{"compound": "CoNi3Si8", "space_group": "R-3m", "method": "SevenNet-0 (machine-learned potential)", "mean atomic volume [A^3/atom]": 13.2}
{"compound": "rock salt SnSe", "space_group": "Fm-3m, cubic", "method": "revTPSS", "mean atomic volume [A^3/atom]": 26.9, "experiment": "volume 27.27 Å³/atom (diffraction)"}
{"compound": "Ge3SiO8", "space_group": "Immm", "method": "DFT-PBE", "mean atomic volume [A^3/atom]": 9.3}
{"compound": "Ga4Br7", "space_group": "R-3m, rhombohedral", "method": "PET-MAD-S 1.6 (machine-learned potential)", "mean atomic volume [A^3/atom]": 32.2}
{"compound": "Ni4GeSi3", "space_group": "Pm", "method": "optB88-vdW", "mean atomic volume [A^3/atom]": 12.8}
{"compound": "Sr2HfFeO6", "space_group": "Fm-3m", "method": "DFT (LDA)", "mean atomic volume [A^3/atom]": 11.6}
{"compound": "Hf2Zr4CP5", "space_group": "P3m1", "method": "DFT-PBEsol", "mean atomic volume [A^3/atom]": 16.8}
{"compound": "NiSbS4", "space_group": "P2/m, monoclinic", "method": "PET-OMat-S (machine-learned potential)", "remark": "doubtful: it relaxed to a cell whose proportions differ from the given one's by over 8%", "mean atomic volume [A^3/atom]": 21.3}
{"compound": "Sr2HfZrO6", "space_group": "P4/mcc, tetragonal", "system": "+0.75% biaxial strain in the (001) plane", "method": "SevenNet-l3i5 (machine-learned potential)", "mean atomic volume [A^3/atom]": 14.3}
{"compound": "BiScSb2Te6", "space_group": "R3m, rhombohedral", "method": "r2SCAN+D3(BJ)", "mean atomic volume [A^3/atom]": 32.6}
{"compound": "Cd2HgS2Se", "space_group": "P3m1, trigonal", "system": "at 1 GPa", "method": "DFT-PBE", "mean atomic volume [A^3/atom]": 27.1}
{"compound": "Mn2HfTiO6", "space_group": "R3", "method": "MACE-MPA-0 (machine-learned potential)", "mean atomic volume [A^3/atom]": 12.0}